Computed values

| Crystal | Symmetry | System | Theory | Remark | Result | lab value |
|---|---|---|---|---|---|---|
| YSc2N3 (yttrium scandium nitride) | P4/nmm, No. 129 | (100)-oriented surface, film thickness 8.2 Å | PBEsol | - | VBM depth below vacuum 2.98 eV | - |
| CaRuNiSi2 | I-4m2 | (100) surface, 7.9 Å film | r²SCAN | - | surface energy per unit area 1.81 J/m2 | - |
| CoPd6Zn intermetallic | P4/mmm, No. 123 | v(Zn)^0, 32-atom supercell | r²SCAN+rVV10 | - | D(E) averaged from about 0.4 eV below to about 0.4 eV above EF 0.905 states/eV per atom; spin polarisation of the electronic states near the Fermi level -25.05 %; largest single-site spin moment (m_max) 2.349 μB | - |
| Nb2Rh9Zn intermetallic | P4/mmm, No. 123 | Zn(Nb)^0, relative to the pure elements, supercell of 48 atoms | PBEsol | - | formation energy 1.89 eV | - |
| CoAgCu3 intermetallic | I4mm, No. 107 | Ag(Co)^0, 25-atom supercell | r²SCAN+rVV10 | doubtful: the cells may be in different spin or electronic states, so their differences needn't come from the stated change | D(E) averaged from about 0.4 eV below to about 0.4 eV above EF 0.400 states/eV per atom; spin polarisation of the electronic states near the Fermi level -34.72 % | - |
| YPd3AuB (yttrium palladium gold boride) | P-31m, No. 162 | - | r²SCAN | - | D(E) averaged from about 0.4 eV below to about 0.4 eV above EF 0.369 states/eV per atom | - |
| Mg3Nb2O8 (magnesium niobium oxide) | C2/m, No. 12 | S(O) (next to 1 Nb), substitution level 1/16 | r²SCAN | - | energy of substitution 3.62 eV | - |
| Y3Ni2Si2 (yttrium nickel silicide) | Immm, No. 71 | (100)-oriented surface, film thickness 10.0 Å | PBEsol | - | surface energy per unit area 1.64 J/m2 | - |
| Fe4CoPdNi2 intermetallic | Pm, No. 6 | v(Pd)^0 (next to 2 Co, 8 Fe and 3 Pd), 48-atom supercell | PBEsol | - | average outward breathing displacement of the defect's nearest neighbours -0.037 Å; maximum host-atom displacement 0.098 Å | - |
| CsRbOsO4 (cesium rubidium osmium oxide) | I-4, No. 82 | (100)-oriented surface, film thickness 13.2 Å | HSEsol+SOC | doubtful: it includes the strain energy of another functional's geometry | surface energy per unit area 0.16 J/m2 | - |
| Li2PbMnCl6 (lithium lead manganese chloride) | R-3, No. 148 | - | PET-OMat-S (machine-learned potential) | - | atomic volume 24.6 A^3/atom | - |
| Ba7Sb4O | C2/m, No. 12 | (001)-oriented surface, film thickness 9.7 Å | HSE06 | - | computed direct gap Eg,dir 1.675 eV | - |
| Cs2HgF6 (cesium mercury fluoride) | Fm-3m, No. 225 | (110)-oriented surface, film thickness 6.4 Å | r²SCAN+SOC | - | electron affinity (EA) 7.39 eV | - |
| La2YSc intermetallic | R3m, No. 160 | - | BLYP | - | computed E_gap 0.00 eV | - |
| TiHfTaSe6 (titanium hafnium tantalum selenide) | P3m1, No. 156 | H(i)^0, 36-atom supercell | r²SCAN+D3(BJ) | - | D(E) averaged from about 0.4 eV below to about 0.4 eV above EF 0.383 states/eV per atom | - |
| ordered Zr0.5Ti0.5AsTe0.25Se0.75 | C2, No. 5 | - | r²SCAN | - | atomic volume 20.0 A^3/atom | - |
| In4Ga3N7 | R3m | neutral Cu interstitial, 42-atom cell, from the pure elements | vdW-DF2 | doubtful: it includes the strain energy of another functional's geometry | formation energy 4.47 eV | - |
| Sc4ZrO (scandium zirconium oxide) | P-1, No. 2 | - | r²SCAN | - | D(E) averaged from about 0.4 eV below to about 0.4 eV above EF 1.059 states/eV per atom | - |
| La3ZnN (lanthanum zinc nitride) | R-3c, No. 167 | (11-20)-oriented surface, film thickness 7.0 Å | r²SCAN | - | work function φ 2.25 eV | - |
| Ag2S (disilver sulfide) | Cmcm, No. 63 | Cu(Ag) (6-fold site), substitution level 1/16 | r²SCAN | - | length of lattice vector a 4.753 Å; unit-cell parameter b 6.989 Å; length of lattice vector c 7.312 Å; average distance from the dopant site to its 2 nearest neighbors 2.161 Å; change in average atomic volume -1.054 % | - |
| YNb2Pd9 intermetallic | P4/mmm, No. 123 | W(Nb), substitution level 1/8 | HSE06 | - | D(E) averaged from about 0.4 eV below to about 0.4 eV above EF 0.706 states/eV per atom | - |
| Hf6Fe5Ni intermetallic | Immm, No. 71 | - | HSEsol | - | D(E) averaged from about 0.4 eV below to about 0.4 eV above EF 0.396 states/eV per atom | - |
| Ga3Al2N2P3 | I-4m2, No. 119 | (100)-oriented surface, film thickness 3.6 Å | HSE12s | doubtful: the cells may differ in a second way, such as a distortion that only some of them made, so their differences needn't come from the stated change | computed E_gap 1.98 eV | - |
| orthorhombic TiNiSi | - | Ni(Ti)^0, 24-atom supercell | PBEsol | - | D(E) averaged from about 0.4 eV below to about 0.4 eV above EF 0.671 states/eV per atom | - |
| La2Co5B4 (lanthanum cobalt boride) | Fmmm, No. 69 | - | r²SCAN+rVV10 | - | D(E) averaged from about 0.4 eV below to about 0.4 eV above EF 0.427 states/eV per atom | - |
| Cr3Mn3Te8 (chromium manganese telluride) | R-3m, No. 166 | P(Te) (next to 3 Cr and 1 Mn), substitution level 1/16 | PBEsol | - | D(E) averaged from about 0.4 eV below to about 0.4 eV above EF 0.662 states/eV per atom; spin polarisation of the electronic states near the Fermi level -20.44 %; M_tot per cell 43.84 μB; largest single-site spin moment (m_max) 4.031 μB | - |
| IrCo intermetallic | P-6m2, No. 187 | (11-20)-oriented surface, film thickness 6.6 Å | LDA | - | D(E) averaged from about 0.2 eV below to about 0.2 eV above EF 1.768 states/eV per atom; spin polarisation of the electronic states near the Fermi level -23.31 %; largest single-site spin moment (m_max) 1.684 μB | - |
| NbV2W9 intermetallic | Immm, No. 71 | - | BLYP | doubtful: the average over energy may be far from the value at the Fermi level itself, and can even change the other way | D(E) averaged from about 0.4 eV below to about 0.4 eV above EF 0.466 states/eV per atom | - |
| La2GeI2 | C2/m, No. 12 | - | r²SCAN+D3(BJ) | - | atomic volume 37.5 A^3/atom | La2GeI2 (P-3m1): volume 37.29 Å³/atom (diffraction) |
| ordered AlP0.5As0.25Sb0.25 | P3m1, No. 156 | (11-20)-oriented surface, film thickness 10.0 Å | BEEF-vdW | - | VBM depth below vacuum 5.22 eV | - |
| CrNi4 | I4/m | (001) surface, 3.4 Å film | v2-sregTM | - | computed E_gap 0.00 eV | - |
| ordered Cd0.8Zn0.2S0.8Te0.2 | R3m, No. 160 | (11-20)-oriented surface, film thickness 6.2 Å | PBEsol | - | computed direct gap Eg,dir 1.675 eV | - |